{"formula": "MnPt₄P₂", "sg": "No. 136", "xc": "the learned potential PET-OMATPES, at its own relaxed structure and not DFT's", "equilibrium volume predicted by a machine-learned interatomic potential [Å³/atom]": 15.44, "MLIP formation energy (MLIP-relaxed structures) [eV per atom]": -0.466, "ΔE_MLIP vs. competing phases (all phases MLIP-relaxed) [meV atom⁻¹]": 198}
{"formula": "GdOF", "sg": "P2/m", "observed": "GdOF (R-3m): formation enthalpy -1201 kJ/mol (powder, 298 K, oxide melt drop solution calorimetry)", "xc": "the learned potential PET-OMATPES, at its own relaxed structure and not DFT's", "equilibrium volume predicted by a machine-learned interatomic potential [Å³/atom]": 20.64, "MLIP formation energy (MLIP-relaxed structures) [eV per atom]": -3.898, "ΔE_MLIP vs. competing phases (all phases MLIP-relaxed) [meV atom⁻¹]": 225}
{"formula": "UCoSbAs", "sg": "No. 129", "xc": "the learned potential PET-OMATPES, at its own relaxed structure and not DFT's", "equilibrium volume predicted by a machine-learned interatomic potential [Å³/atom]": 20.18, "MLIP formation energy (MLIP-relaxed structures) [eV per atom]": -0.604, "ΔE_MLIP vs. competing phases (all phases MLIP-relaxed) [meV atom⁻¹]": 42}
{"formula": "Hf₂NF₂", "sg": "No. 164", "xc": "the learned potential PET-MAD, at its own relaxed structure and not DFT's", "equilibrium volume predicted by a machine-learned interatomic potential [Å³/atom]": 13.37, "MLIP formation energy (MLIP-relaxed structures) [eV per atom]": -2.540, "ΔE_MLIP vs. competing phases (all phases MLIP-relaxed) [meV atom⁻¹]": 291}
{"formula": "CsNiSbF₆", "sg": "No. 11", "xc": "the learned potential PET-OMATPES, at its own relaxed structure and not DFT's", "equilibrium volume predicted by a machine-learned interatomic potential [Å³/atom]": 18.55, "MLIP formation energy (MLIP-relaxed structures) [eV per atom]": -2.522, "ΔE_MLIP vs. competing phases (all phases MLIP-relaxed) [meV atom⁻¹]": 79}
{"formula": "Cu₂AsTe₃", "sg": "No. 148", "xc": "the learned potential PET-MAD, at its own relaxed structure and not DFT's", "equilibrium volume predicted by a machine-learned interatomic potential [Å³/atom]": 22.94, "MLIP formation energy (MLIP-relaxed structures) [eV per atom]": 0.073, "ΔE_MLIP vs. competing phases (all phases MLIP-relaxed) [meV atom⁻¹]": 140}
{"formula": "Cr₂Mn₂CAs₂", "sg": "No. 139", "xc": "the learned potential PET-OMATPES, at its own relaxed structure and not DFT's", "equilibrium volume predicted by a machine-learned interatomic potential [Å³/atom]": 14.20, "MLIP formation energy (MLIP-relaxed structures) [eV per atom]": -0.275, "ΔE_MLIP vs. competing phases (all phases MLIP-relaxed) [meV atom⁻¹]": 81}
{"formula": "Ca₂Cr₂Si₂C", "sg": "No. 139", "xc": "the learned potential PET-OMATPES, at its own relaxed structure and not DFT's", "equilibrium volume predicted by a machine-learned interatomic potential [Å³/atom]": 17.39, "MLIP formation energy (MLIP-relaxed structures) [eV per atom]": -0.381, "ΔE_MLIP vs. competing phases (all phases MLIP-relaxed) [meV atom⁻¹]": 31}
{"formula": "TbZrNiSb4", "sg": "Pmm2", "xc": "the learned potential PET-OMat, at its own relaxed structure and not DFT's", "equilibrium volume predicted by a machine-learned interatomic potential [Å³/atom]": 23.75, "MLIP formation energy (MLIP-relaxed structures) [eV per atom]": -0.608, "ΔE_MLIP vs. competing phases (all phases MLIP-relaxed) [meV atom⁻¹]": 37}
{"formula": "Sc6Be16Ge7", "sg": "P-6", "xc": "the learned potential PET-MAD, at its own relaxed structure and not DFT's", "equilibrium volume predicted by a machine-learned interatomic potential [Å³/atom]": 12.91, "MLIP formation energy (MLIP-relaxed structures) [eV per atom]": -0.377, "ΔE_MLIP vs. competing phases (all phases MLIP-relaxed) [meV atom⁻¹]": 65}
{"formula": "TlAgCoWO₆", "sg": "No. 143", "xc": "the learned potential PET-OMATPES, at its own relaxed structure and not DFT's", "equilibrium volume predicted by a machine-learned interatomic potential [Å³/atom]": 12.21, "MLIP formation energy (MLIP-relaxed structures) [eV per atom]": -1.265, "ΔE_MLIP vs. competing phases (all phases MLIP-relaxed) [meV atom⁻¹]": 215}
{"formula": "KTl", "sg": "No. 148", "observed": "KTl (Cmce): formation enthalpy -13.5 kcal/mol (298 K)", "xc": "the learned potential PET-MAD, at its own relaxed structure and not DFT's", "equilibrium volume predicted by a machine-learned interatomic potential [Å³/atom]": 44.09, "MLIP formation energy (MLIP-relaxed structures) [eV per atom]": -0.115, "ΔE_MLIP vs. competing phases (all phases MLIP-relaxed) [meV atom⁻¹]": 90}
{"formula": "MnRuRhAs", "sg": "No. 129", "xc": "the learned potential PET-OMATPES, at its own relaxed structure and not DFT's", "equilibrium volume predicted by a machine-learned interatomic potential [Å³/atom]": 13.85, "MLIP formation energy (MLIP-relaxed structures) [eV per atom]": -0.355, "ΔE_MLIP vs. competing phases (all phases MLIP-relaxed) [meV atom⁻¹]": 81}
{"formula": "SrMgTiO₄", "sg": "No. 8", "xc": "the learned potential PET-MAD, at its own relaxed structure and not DFT's", "equilibrium volume predicted by a machine-learned interatomic potential [Å³/atom]": 11.85, "MLIP formation energy (MLIP-relaxed structures) [eV per atom]": -3.231, "ΔE_MLIP vs. competing phases (all phases MLIP-relaxed) [meV atom⁻¹]": 105}
{"formula": "Rb2NiI4", "sg": "I-42m", "xc": "the learned potential PET-OMATPES, at its own relaxed structure and not DFT's", "equilibrium volume predicted by a machine-learned interatomic potential [Å³/atom]": 44.35, "MLIP formation energy (MLIP-relaxed structures) [eV per atom]": -1.091, "ΔE_MLIP vs. competing phases (all phases MLIP-relaxed) [meV atom⁻¹]": 78}
{"formula": "ScVSiP", "sg": "Cmcm", "xc": "the learned potential PET-OMATPES, at its own relaxed structure and not DFT's", "equilibrium volume predicted by a machine-learned interatomic potential [Å³/atom]": 15.88, "MLIP formation energy (MLIP-relaxed structures) [eV per atom]": -0.957, "ΔE_MLIP vs. competing phases (all phases MLIP-relaxed) [meV atom⁻¹]": 158}
{"formula": "UO₃H₃Cl", "sg": "No. 8", "xc": "the learned potential PET-OMATPES, at its own relaxed structure and not DFT's", "equilibrium volume predicted by a machine-learned interatomic potential [Å³/atom]": 12.21, "MLIP formation energy (MLIP-relaxed structures) [eV per atom]": -1.902, "ΔE_MLIP vs. competing phases (all phases MLIP-relaxed) [meV atom⁻¹]": 65}
{"formula": "Tl₃U₄O₁₃", "sg": "No. 139", "xc": "the learned potential PET-OMATPES, at its own relaxed structure and not DFT's", "equilibrium volume predicted by a machine-learned interatomic potential [Å³/atom]": 15.41, "MLIP formation energy (MLIP-relaxed structures) [eV per atom]": -2.730, "ΔE_MLIP vs. competing phases (all phases MLIP-relaxed) [meV atom⁻¹]": 111}
{"formula": "MoGeAs", "sg": "No. 71", "xc": "the learned potential PET-MAD, at its own relaxed structure and not DFT's", "equilibrium volume predicted by a machine-learned interatomic potential [Å³/atom]": 17.20, "MLIP formation energy (MLIP-relaxed structures) [eV per atom]": -0.072, "ΔE_MLIP vs. competing phases (all phases MLIP-relaxed) [meV atom⁻¹]": 149}
{"formula": "Y₃NCl₆", "sg": "No. 2", "xc": "the learned potential PET-MAD, at its own relaxed structure and not DFT's", "equilibrium volume predicted by a machine-learned interatomic potential [Å³/atom]": 24.37, "MLIP formation energy (MLIP-relaxed structures) [eV per atom]": -2.513, "ΔE_MLIP vs. competing phases (all phases MLIP-relaxed) [meV atom⁻¹]": 23}
{"formula": "RbLaTi₂O₆", "sg": "No. 160", "xc": "the learned potential PET-MAD, at its own relaxed structure and not DFT's", "equilibrium volume predicted by a machine-learned interatomic potential [Å³/atom]": 12.32, "MLIP formation energy (MLIP-relaxed structures) [eV per atom]": -3.263, "ΔE_MLIP vs. competing phases (all phases MLIP-relaxed) [meV atom⁻¹]": 64}
{"formula": "Hf₂Ta₂Ge₃Te₂", "sg": "No. 194", "xc": "the learned potential PET-MAD, at its own relaxed structure and not DFT's", "equilibrium volume predicted by a machine-learned interatomic potential [Å³/atom]": 22.43, "MLIP formation energy (MLIP-relaxed structures) [eV per atom]": -0.525, "ΔE_MLIP vs. competing phases (all phases MLIP-relaxed) [meV atom⁻¹]": 146}
{"formula": "Ca₇Cr₂O₁₀", "sg": "No. 12", "xc": "the learned potential PET-OMATPES, at its own relaxed structure and not DFT's", "equilibrium volume predicted by a machine-learned interatomic potential [Å³/atom]": 12.98, "MLIP formation energy (MLIP-relaxed structures) [eV per atom]": -2.881, "ΔE_MLIP vs. competing phases (all phases MLIP-relaxed) [meV atom⁻¹]": 142}
{"formula": "ScTa₄C₃F", "sg": "No. 164", "xc": "the learned potential PET-MAD, at its own relaxed structure and not DFT's", "equilibrium volume predicted by a machine-learned interatomic potential [Å³/atom]": 12.95, "MLIP formation energy (MLIP-relaxed structures) [eV per atom]": -1.282, "ΔE_MLIP vs. competing phases (all phases MLIP-relaxed) [meV atom⁻¹]": -21}